r2SCAN gives MgCdZn2Te4 (space group I-42m) a dE_g/dT at room temperature of -0.49 meV/K, a band gap ZPR of -65 meV, a total bandgap shift (zero-point + thermal) at room temperature of -176 meV, an E_g(300 K) − E_g(0 K) of -111 meV and an average electronic dielectric constant of 6.90. r2SCAN predicts that In6WO12 (space group R-3) has a thermal-expansion term (dE_g/dT)_TE at room temperature of -0.23 meV/K, a zero-point lattice expansion (ZPLE) contribution to the band gap ZPR of -68 meV and a thermal expansion contribution to the band gap renormalization at room temperature (including zero-point expansion) of -108 meV. r2SCAN gives B1 lead monotelluride an electron-phonon contribution to the band gap temperature coefficient at room temperature (fixed lattice) of -0.08 meV/K, a band gap ZPR at fixed lattice parameters of -20 meV and an electron-phonon renormalization of the band gap at room temperature (fixed lattice) of -40 meV. r2SCAN gives beta-zinc diphosphide (space group P2_1/c) a dE_g/dT at room temperature of -0.27 meV/K, a band gap ZPR of -64 meV, a total bandgap shift (zero-point + thermal) at room temperature of -114 meV, an E_g(300 K) − E_g(0 K) of -50 meV and an average electronic dielectric constant of 9.10. r2SCAN predicts that kesterite-type copper zinc tin sulphide has a dE_g/dT at room temperature of -0.20 meV/K, a band gap ZPR of -63 meV, a total bandgap shift (zero-point + thermal) at room temperature of -95 meV, an E_g(300 K) − E_g(0 K) of -32 meV and an average electronic dielectric constant of 9.30. In the lab, it shows an electronic permittivity of 7 (room-temperature ellipsometry). r2SCAN predicts that Sn3GeO8 (space group Immm) has an electron-phonon contribution to the band gap temperature coefficient at room temperature (fixed lattice) of -0.36 meV/K, a band gap ZPR at fixed lattice parameters of -317 meV and an electron-phonon renormalization of the band gap at room temperature (fixed lattice) of -368 meV. r2SCAN predicts that rutile GeO2 (space group P42/mnm) has an electron-phonon contribution to the band gap temperature coefficient at room temperature (fixed lattice) of -0.30 meV/K, a band gap ZPR at fixed lattice parameters of -368 meV and an electron-phonon renormalization of the band gap at room temperature (fixed lattice) of -405 meV. r2SCAN gives rock-salt YN (space group Fm-3m) a dE_g/dT at room temperature of 0.26 meV/K, a band gap ZPR of -43 meV, a total bandgap shift (zero-point + thermal) at room temperature of 14 meV, an E_g(300 K) − E_g(0 K) of 57 meV and an average electronic dielectric constant of 9.60. r2SCAN gives RbNbTe2 (space group P-6m2) a dE_g/dT at room temperature of -0.28 meV/K, a band gap ZPR of -37 meV, a total bandgap shift (zero-point + thermal) at room temperature of -98 meV, an E_g(300 K) − E_g(0 K) of -61 meV and an average electronic dielectric constant of 12.60. r2SCAN gives Cd3ZnSe4 (space group P-43m) a thermal-expansion term (dE_g/dT)_TE at room temperature of -0.04 meV/K, a zero-point lattice expansion (ZPLE) contribution to the band gap ZPR of -9 meV and a thermal expansion contribution to the band gap renormalization at room temperature (including zero-point expansion) of -15 meV. r2SCAN gives Hf7ZrO16 (space group P1) an electron-phonon contribution to the band gap temperature coefficient at room temperature (fixed lattice) of -0.71 meV/K, a band gap ZPR at fixed lattice parameters of -532 meV and an electron-phonon renormalization of the band gap at room temperature (fixed lattice) of -643 meV. r2SCAN predicts that cubic zinc(II) sulfide has an electron-phonon contribution to the band gap temperature coefficient at room temperature (fixed lattice) of -0.45 meV/K, a band gap ZPR at fixed lattice parameters of -103 meV and an electron-phonon renormalization of the band gap at room temperature (fixed lattice) of -194 meV. r2SCAN predicts that orthorhombic zinc silicon nitride (space group Pna2_1) has an electron-phonon contribution to the band gap temperature coefficient at room temperature (fixed lattice) of -0.41 meV/K, a band gap ZPR at fixed lattice parameters of -322 meV and an electron-phonon renormalization of the band gap at room temperature (fixed lattice) of -384 meV. r2SCAN gives kesterite Ag2ZnSiSe4 a dE_g/dT at room temperature of -0.24 meV/K, a band gap ZPR of -75 meV, a total bandgap shift (zero-point + thermal) at room temperature of -110 meV, an E_g(300 K) − E_g(0 K) of -35 meV and an average electronic dielectric constant of 7.00. r2SCAN predicts that 6H-carborundum has an electron-phonon contribution to the band gap temperature coefficient at room temperature (fixed lattice) of -0.20 meV/K, a band gap ZPR at fixed lattice parameters of -207 meV and an electron-phonon renormalization of the band gap at room temperature (fixed lattice) of -235 meV. r2SCAN gives Ag2CdSnS4 (space group Pmn2_1) an electron-phonon contribution to the band gap temperature coefficient at room temperature (fixed lattice) of -0.10 meV/K, a band gap ZPR at fixed lattice parameters of -69 meV and an electron-phonon renormalization of the band gap at room temperature (fixed lattice) of -74 meV.